1. demicheleite-(Cl) (BiSCl) (Pnma, orthorhombic): HSEsol formation energy -0.7 eV per atom [experimental value: formation enthalpy -207.5 kJ/mol (powder, 298 K, decomposition pressure measurements)]
2. VIr (Pmma): PBE formation energy -0.5 eV per atom
3. Fe6Ni2N (I4/mmm, tetragonal): PBE net magnetic moment 1.7 μB per atom
4. Li4NiCo3O8 (R-3m, rhombohedral): r2SCAN density 5.06 g/cm³, energy above competing phases 5 meV/atom, cohesive energy 4.69 eV/atom, states at Fermi level 0.22 per eV per atom
5. MoFe2B4 (Immm, orthorhombic): r2SCAN density 7.11 g/cm³, energy above competing phases 30 meV/atom, cohesive energy 5.99 eV/atom, states at Fermi level 0.31 per eV per atom
6. Na3NiSbO5 (C2/m, monoclinic): the learned potential PET-OMATPES, at its own relaxed structure and not DFT's volume in a learned potential, at its own relaxed structure 11.38 Å³ per atom, formation energy in a learned potential, at its own relaxed structures -1.656 eV per atom, energy above rivals in a learned potential, at its own relaxed structures 83 meV per atom
7. Ca4Ni3Ge12 (P4mm): r2SCAN formation energy -0.4 eV per atom
8. Si4C12ClF15 (P3): r2SCAN+rVV10 volume 14 Å³ per atom
9. NaNiRuO4 (P-1, triclinic): r2SCAN+U energy above competing phases 31 meV/atom
10. Na2Ba2OTe2 (I4/mmm, tetragonal): r2SCAN+rVV10 volume 30 Å³ per atom
11. SrBiF5 (C2/c): PBE net magnetic moment 0.0 μB per atom
12. KLiCd2Bi2 (Amm2, orthorhombic): r2SCAN formation energy -0.3 eV per atom
13. Al2Si2O5F4 (P1, triclinic): r2SCAN density 3.12 g/cm³, cohesive energy 6.01 eV/atom
14. tetragonal Ruddlesden-Popper Sr3Hf2O7: PBE0 volume 15 Å³ per atom
15. K3CoO4 (C2/m): r2SCAN+U theoretical band gap 1.6 eV
16. NiVS2 (P2/c, monoclinic): r2SCAN net magnetic moment 0.0 μB per atom